Calculated properties

B3AlNSb3 [R3m] | TM | volume 17 Å³/atom
GaAsSiS [P3m1, #156] | DFT (LDA) | volume 21 Å³/atom
MgZrRuRh [F-43m, #216] | rSCAN | volume 16 Å³/atom
CrB-type yttrium monosilicide | DFT-PBEsol | volume 21 Å³/atom
Br₃F [Cmc2₁, #36] | rVV10 | volume 27 Å³/atom
alpha-CdSO4 [Pmn21], at 8 GPa | DFT-r2SCAN | volume 11 Å³/atom; vs experiment: CdSO4 (Pmn21) at ambient pressure: volume = 12.12 Å³/atom (diffraction)
LaY₂NO₂ [P-3m1, #164] | DFT-PBEsol | volume 15 Å³/atom
Mg3PtGa3Ge2 [P-62m] | DFT (LDA) | volume 17 Å³/atom
Cs₂InGaSe₄ [C2, #5] | PET-MAD-S 1.6 (machine-learned potential) | volume 36 Å³/atom
Pt₃Ni₂Ag [P4/mmm, #123] | EAM (force field) | volume 14 Å³/atom
A15 W₃Si | MS-PBEl | volume 15 Å³/atom
In₃YSb₂Te₆ [Cm, #8] | MACE-MPA-0 (machine-learned potential) | volume 35 Å³/atom
MgCdZnSe₃ [Imm2, #44] | AM05 | volume 26 Å³/atom
NbW₅Ta₂ [I4/mmm, #139] | DFT (LDA) | volume 16 Å³/atom
BaPtAu₄ [Cmmm, #65], at 2 GPa | DFT-PBEsol | volume 20 Å³/atom
Sc₃InN₄ [Cmmm, #65] | DFT (LDA) | volume 11 Å³/atom
Heusler CrFe₂Ga | AM05 | volume 11 Å³/atom; vs experiment: volume = 12.35 Å³/atom (diffraction)
SrHfPdAs₂ [I-4m2, #119] | DFT-PBEsol | volume 22 Å³/atom
Cu₂HgO₃ [R-3m, #166] | DFT-PBEsol | volume 11 Å³/atom
Ti₅VNiPd [Pmm2, #25] | PET-OMat-S (machine-learned potential) | volume 15 Å³/atom
triclinic copper(II) tungstate [P-1, #2] | HISS (remark: not the ground state) | volume 11 Å³/atom; vs experiment: volume = 11.02 Å³/atom (diffraction)
TaPd2 [C2/m] | DFT-r2SCAN | volume 16 Å³/atom; vs experiment: TaPd2 (Immm): volume = 15.36 Å³/atom (diffraction)
Ca3La2 [C2/m] | DFT-PBEsol | volume 38 Å³/atom
Ca₃SeTe₂ [Immm, #71] | DFT-r2SCAN | volume 30 Å³/atom
Sc₄InSnC₂ [P-6m2, #187] | DFT-r2SCAN | volume 18 Å³/atom
In₃GaB₂Sb₆ [P3m1, #156] | DFT-r2SCAN | volume 28 Å³/atom
kesterite Cu2ZnGeS4 [I-4], -3% biaxial strain in the (110) plane | MACE-MPA-0+D3(BJ) (machine-learned potential) | volume 18 Å³/atom
YZrZn2 [Amm2] | PET-MAD-S 1.6 (machine-learned potential) | volume 21 Å³/atom
Ga₂NP [R3m, #160] | SevenNet-0 (machine-learned potential) | volume 16 Å³/atom
BaBi2O4 [C2/m] | HSE06+D3(BJ) | volume 18 Å³/atom
Li₃Zn [P-6m2, #187] | HSE12s | volume 18 Å³/atom
Sn7Si [R3m] | DFT (LDA) | volume 31 Å³/atom